First-principles data

Cu$_{2}$CdSiS$_{4}$ (space group I$\bar{4}$2m, no. 121) | HSE | volume 19.4 Å3/atom [measured: Cu2CdSiS4 (Pmn21): volume 19.24 Å³/atom (diffraction)]
NbS2H (space group R3m) | rVV10 | lowest optical phonon frequency at Γ (imaginary shown as negative) 238.8 1/cm